First-principles data

When PbCu2SiS4 (Pmn21) is calculated with HSE, the calculated Eg is 2.1 eV. Experimentally, PbCu2SiS4 (α, trigonal) has a band gap of 1.69 eV.
When the high-k/metal gate stack of ZrN, 1.8 nm HfO2 and 0.7 nm interfacial SiO2 with 2 Zr at the cap plane, 3 atom(s) missing from the O plane and 4 missing from the contact plane is calculated with VASP (PBE), the gate-source threshold voltage is 0.119 V, the channel sheet carrier density is 9.05 10¹²/cm² and the effective work function of the gate electrode (Φm,eff) is 4.32 eV.
When Na2ScBr4F (P4/mmm) is calculated with r²SCAN+rVV10, the average volume per atom is 27 Å3/atom.
We ran r²SCAN on AcRhZn (Pnma) and found that its average volume per atom is 22 Å3/atom.
We ran r²SCAN on ThO2 (thorium oxide) (Fm-3m) and found that its density is 9.98 g cm⁻³, its energy above the convex hull of competing phases is -367 meV atom⁻¹ and its cohesive energy of the solid is 8.07 eV atom⁻¹. Experimentally, it has a density of 10 g/cm³ (fluorite, theoretical density) and a cohesive energy of 8.022 eV per atom (heats of formation).
When RbLiO (P4/nmm) is calculated with HSE06+D3, the calculated Eg is 4.5 eV.
We ran r²SCAN+rVV10 on LiAlTe2 (I-42d) and found that its heat of formation is -0.8 eV atom⁻¹.
When ZnPtF6 (R-3) is calculated with DD-r²SCANH with spin-orbit coupling, the minimum direct energy gap less the fundamental gap with the dielectric-dependent hybrid DD-r²SCANH is 0.00 eV.
When the (001) Ba3Re2Os4P6 surface (I4/mmm) is calculated with r²SCAN, the surface energy γ is 0.7 J/m^2.
We ran r²SCAN+rVV10 on CaNiGe3 (I4mm) and found that its total magnetic moment per atom is 0.0 μ_B/atom.
When CsZnSnF5 (P-1) is calculated with r²SCAN, the heat of formation is -2.6 eV atom⁻¹.
We ran VASP (mBJ) on GaIn3Sb4 at −2% strain and found that its radiative recombination rate constant B is 0.451 10⁻¹⁰ cm³/s, its common logarithm of the Auger coefficient for the direct ehh process is -25.97 cm⁶/s and its min(ΔEΓX, ΔEΓL) is 0.225 eV.
When H3C–Si–O–Si–OH dimers at +1.5% strain is calculated with Quantum ESPRESSO (PBE, equivalent core), the Si 2p chemical shift for the left atom is 1.25 eV and the right-atom Si 2p BE shift is 1.80 eV.
We ran optB86b-vdW on beta-GeSe2 (P21/c) and found that its total magnetic moment per atom is 0.0 μ_B/atom.
We ran r²SCAN on Ti6CN6 (R-3) and found that its total magnetic moment per atom is 0.0 μ_B/atom.
When Zn-doped GaP (10^16.8 cm⁻³) grown at 620 °C with an anion share of 0.8 is calculated with VASP (PBEsol), the log₁₀(p/cm⁻³) is 16.78, the acceptor transition level relative to the VBM is 0.0404 eV and the dopant chemical potential relative to saturation is -0.872 eV.
When the anion-first junction between In2PAs and underlying AlSb held at −1% strain is calculated with GGA-PBEsol, the barrier strain magnitude is 1.90 %.
We ran r²SCAN on ThAu4Pb (F-43m) and found that its total magnetic moment per atom is 0.0 μ_B/atom.
When DyVO4 (I41/amd) is calculated with GGA-PBEsol (remark: 4f moments left out), the total magnetic moment per atom is 0.0 μ_B/atom.
When unstrained W is calculated with VASP (PBE) with frozen cores (remark: counted from the easy core), the energy of the hard dislocation core is 147 meV per b.
When Sr4Ca2Se3Cl6 (P31m) is calculated with rev-vdW-DF2, the average volume per atom is 28 Å3/atom.
We ran VASP (PBEsol) on W Σ5(210) with B and found that its separation work is 6.34 J/m^2, its GB segregation energy is -4.79 eV per solute, its embrittling potency ΔE_emb is -1.12 eV per solute and its ΔE_seg of the most weakly bound solute is -4.79 eV.
When LuScO2Cl2 (P2/m) is calculated with r²SCAN+rVV10, the hole self-trapping energy is 0.37 eV and the depth of the hole polaron level is 1.58 eV.
When Tl3AlTeI4 (P1) is calculated with HSE, the calculated Eg (direct) is 2.48 eV.
We ran r²SCAN+rVV10 on the (010) BaSnI4 surface (C2/m) (atoms: as cut) and found that its ionisation potential from a semi-local functional is 5.37 eV and its semi-local DFT electron affinity (EA) is 2.93 eV.
We ran HSE on Ba2CuAs (R-3m) and found that its calculated Eg is 1.1 eV.
When Co2NiGa3 (Cmmm) is calculated with r²SCAN, the heat of formation is -0.3 eV atom⁻¹.
We ran r²SCAN on RaPd2P2 (P4/nmm) and found that its heat of formation is -0.7 eV atom⁻¹.
We ran HSE on cuprous iodide-V and found that its calculated Eg is 2.9 eV. In experiments on CuI (F-43m), the band gap is 2.95 eV.
We ran r²SCAN on Si: silicon with 1 As and 1 Sb added, and 3 Si removed, in charge state −1, structure 7a8b4c and found that its E − E_start is -0.64 eV.
We ran r²SCAN on HfBe2 (P6/mmm) and found that its total magnetic moment per atom is 0.0 μ_B/atom.
We ran r²SCAN on wadsleyite (Mg2SiO4) (Imma) and found that its density is 3.47 g cm⁻³, its energy above the convex hull of competing phases is 38 meV atom⁻¹ and its cohesive energy of the solid is 5.82 eV atom⁻¹. As measured, Mg2SiO4 (Imma) has a density of 3.474 g/cm³ (β, 300 K).